Simulation summary

Task: estimate the MEAM (force field) result for Cu3Au-type Pt3Ni.
Answer: volume per atom 14.1 Å3/atom

Task: estimate the PET-OMAD-S (machine-learned potential) result for ZrTi2N3 (P-3m1, no. 164).
Answer: volume per atom 10.1 Å3/atom

Q: What does revTPSS give for Si4GeSn3 (P2, no. 3)?
A: The volume per atom is 25.6 Å3/atom.

Task: estimate the PBEsol result for CeNi5 (P6/mmm, no. 191) (P = 12 GPa, starting space group Imm2).
Answer: volume per atom 12.4 Å3/atom
As measured, CeNi5 (P6/mmm) at ambient pressure has a volume of 13.72 Å³/atom (diffraction).

Q: What does PBE give for MgMnB (P6_222, no. 180)?
A: The volume per atom is 12.0 Å3/atom.

Q: What does Stillinger-Weber (force field) give for Cd7ZnS4Te4 (R3m, no. 160) (ε_[0001] = +1%, uniaxial)?
A: The volume per atom is 28.3 Å3/atom.

Q: What does PET-MAD-S 1.6 (machine-learned potential) give for SnGe3 (R3m, no. 160)?
A: The volume per atom is 26.1 Å3/atom.

Q: What does PBEsol+D3(BJ) give for Al4PAs3 (Pmm2, no. 25) (+2% equibiaxial strain in (001))?
A: The volume per atom is 22.1 Å3/atom.